formula  space group  system  experiment  method  remark  result
tetragonal perovskite strontium hafnate  -  -  SrHfO3 (cubic perovskite, Pm-3m): band gap = 6.1 eV  DFT-HSE06  -  calculated band gap 5.72 eV
Hf5NbPd2  I4/mmm  -  -  SevenNet-l3i5 (machine-learned potential)  doubtful: the cell and its end members may not have kept one structure  mixing energy relative to Nb3Pd and Hf3Pd in the Cmmm structure -46.48 meV atom⁻¹
Cd2Zn3SSe4  R3m  ε_biax = -4.5% in the (11-20) plane  -  PET-OMat-S+D3(BJ) (machine-learned potential)  -  lowest Γ-point phonon frequency excluding acoustic modes (imaginary reported as negative) 21.39 cm-1
Ti2InN  P63/mmc  -  -  PBEsol+DMFT  -  long-time d-shell moment in the paramagnet (maximum over sites) 0.125 Bohr magnetons; largest instantaneous d-shell magnetic moment 1.562 Bohr magnetons; quasiparticle mass enhancement 1/Z 1.211
CdZnSSe  R3m  ε = -4.5% along [0001], all other strain components zero  Cd0.5Zn0.5S0.5Se0.5 (wurtzite, P63mc): band gap = 2.45 eV (film, 300 K, optical transmission)  r2SCAN+rVV10  -  calculated band gap 1.24 eV
ScPdAgZn  F-43m  -  -  DFT-PBEsol  -  E_f -0.50 eV atom⁻¹
RbCd4P2Sb  R-3m  on the lattice of RbCd4P2As  -  DFT-r2SCAN  without LO-TO splitting  maximum zone-center phonon frequency (no LO-TO splitting) 282 cm-1
LuRh3B2  P6/mmm  -  -  SOGGA  -  average DOS within approximately ±0.2 eV of the Fermi level 0.372 states/eV per atom